First-principles data

Experiment gives unstrained YFe3 (R-3m) a saturation moment per atom of 1.25 μB. PBEsol predicts that YFe3 (R-3m) (+0.75% uniaxial strain along [0001]) has a net magnetic moment μ of 1.21 μ_B/atom.

PET-MAD-S 1.6+D3(BJ) (machine-learned potential) gives ordered Ge1.5Si1.5N4 (Pm) ((001) biaxial strain, ε = -1%) a strain energy per atom of 3.042 meV per atom and an average in-plane stress (tensile positive) of -4.349 GPa.

PET-OMat-S (machine-learned potential) gives PdReS2Se2 (P3m1) (remark: doubtful: it includes the strain energy of another functional's geometry) a heat of formation of -0.10 eV atom⁻¹.

LDA predicts that PbBeS2 (R3m) has a heat of formation of -0.62 eV atom⁻¹.

revPBE predicts that delafossite CuInO2 has a conduction-band effective mass of 0.50 m₀.

r2SCAN gives RbCdBr3 (Pm-3m) a lowest optical phonon frequency at Γ (imaginary shown as negative) of 32.30 cm⁻¹.

Measurements on ZnTe (P63mc) find a band gap of 2.3 eV (nanostructure, micro-photoluminescence of single nanowires at room temperature). PBEsol gives hexagonal ZnTe (P63mc) a calculated lowest direct bandgap of 1.303 eV.

As measured, unstrained SiO2 (P6222) has a volume of 13.23 Å³/atom (diffraction). non-SCC DFTB (tight binding) predicts that β-quartz SiO2 (uniaxial strain ∥ [1-100]: +1.2%) has an average volume per atom of 13.1 Å3/atom.